Computed values

Task: estimate the DFT-HSE06 result for tetragonal BaAcZrNbON4 in P4mm, No. 99.
Answer: theoretical energy band gap 0.0 eV

Q: What does DFT-HSE06 give for tetragonal TlFeTe2 in I-4m2, No. 119?
A: The theoretical energy band gap is 0.6 eV.
In experiments on TlFeTe2 (phase not stated), the band gap is 0.42 eV (electrical conductivity vs temperature).

Task: estimate the DFT-HSE06 result for orthorhombic Zn2PN3 in Imm2, No. 44.
Answer: theoretical energy band gap 3.0 eV
Experiment gives Zn2PN3 (Cmc21) a band gap of 4.2 eV (powder, N K-edge X-ray emission and absorption spectroscopy).

Task: estimate the DFT-r2SCAN result for monoclinic Al3NbO6 in C2/c, No. 15 (non-spin-polarized).
Answer: theoretical energy band gap 2.1 eV

Task: estimate the DFT-r2SCAN result for hcp Mn (non-spin-polarized).
Answer: theoretical energy band gap 0.0 eV
Measurements on Mn (phase not stated) find a band gap of 0 eV (a metal, no gap).

Q: What does DFT-HSE06 give for cubic Hf3Ni3As4 in I-43d, No. 220?
A: The theoretical energy band gap is 1.3 eV.

Task: estimate the DFT-HSE06 result for tetragonal KClF4 in I4/mcm, No. 140.
Answer: theoretical energy band gap 5.5 eV

Task: estimate the DFT-HSE06 result for monoclinic MgVO2 in P2/c, No. 13.
Answer: theoretical energy band gap 3.2 eV

Q: What does r²SCAN+rVV10 give for rhombohedral Hg3CdO4 in R-3m, No. 166?
A: The theoretical energy band gap is 0.0 eV.

Q: What does DFT-r2SCAN give for tetragonal Mn9Ga4Al3 in P4/mmm, No. 123?
A: The theoretical energy band gap is 0.0 eV.

Task: estimate the DFT-r2SCAN result for Mg4In2O6(O2) in P1.
Answer: theoretical energy band gap 1.5 eV

Task: estimate the DFT-HSE06 result for cubic LaPa3O4 in Pm-3m, No. 221.
Answer: theoretical energy band gap 0.0 eV

Q: What does DFT-r2SCAN give for tetragonal Mn2Ti3N5 in I4/mmm, No. 139?
A: The theoretical energy band gap is 0.0 eV.

Task: estimate the DFT-r2SCAN result for rhombohedral CsRb7Au8 in R-3m, No. 166.
Answer: theoretical energy band gap 2.5 eV

Q: What does DFT-HSE06 give for MnOs2O6 in P42/mnm?
A: The theoretical energy band gap is 0.0 eV.

Q: What does DFT-r2SCAN give for trigonal Ba6Zn4N3 in P-3, No. 147 (non-spin-polarized)?
A: The theoretical energy band gap is 0.0 eV.

Task: estimate the DFT-r2SCAN result for hexagonal Mn3Co2Ge3 in P6_3/mcm, No. 193.
Answer: theoretical energy band gap 0.0 eV

Task: estimate the B3LYP result for monoclinic Dy2Ti2O7 in C2/m, No. 12 (remark: 4f levels left out).
Answer: theoretical energy band gap 5.9 eV

Q: What does DFT-r2SCAN give for Ba4CoFeN4 in P-1?
A: The theoretical energy band gap is 0.1 eV.

Task: estimate the r²SCAN+rVV10 result for trigonal Be3Sb2P4 in P-3m1, No. 164.
Answer: theoretical energy band gap 0.0 eV

Q: What does GW (G0W0 from HSE06) give for triclinic Cs10CrAs14O4I2 in P1, No. 1 (start: HSE06)?
A: The theoretical energy band gap is 2.5 eV.

Q: What does DFT-HSE06 give for orthorhombic Li2BeO2 in Ibam, No. 72?
A: The theoretical energy band gap is 7.5 eV.

Q: What does r²SCANh give for orthorhombic CaY2H6 in Immm, No. 71?
A: The theoretical energy band gap is 0.0 eV.

Task: estimate the DFT-r2SCAN result for Pd9Te8 in Fm-3m.
Answer: theoretical energy band gap 0.0 eV

Q: What does DFT-r2SCAN give for orthorhombic Cr2ZnGe in Pmmn, No. 59?
A: The theoretical energy band gap is 0.0 eV.

Task: estimate the HSE06+D3 result for PdCrSe3 in P2/m.
Answer: theoretical energy band gap 0.0 eV

Task: estimate the r²SCAN+U result for triclinic Cu5O4 in P-1, No. 2.
Answer: theoretical energy band gap 0.8 eV

Q: What does DFT-HSE06 give for tetragonal AgAl3As2Se2 in P-4m2, No. 115?
A: The theoretical energy band gap is 2.1 eV.

Q: What does DFT-r2SCAN give for VRh2 in Immm?
A: The theoretical energy band gap is 0.0 eV.

Q: What does DFT-PBEsol give for cubic V3In in Pm-3n, No. 223?
A: The theoretical energy band gap is 0.0 eV.
In the lab, it shows a band gap of 0 eV (A15, a metal, no gap).

Q: What does r²SCAN+U give for monoclinic Fe12V5O26(PO4) in C2, No. 5?
A: The theoretical energy band gap is 1.1 eV.

Q: What does DFT-r2SCAN give for monoclinic Pt12(BF4)(PO4)(SO4)10 in P2, No. 3?
A: The theoretical energy band gap is 0.3 eV.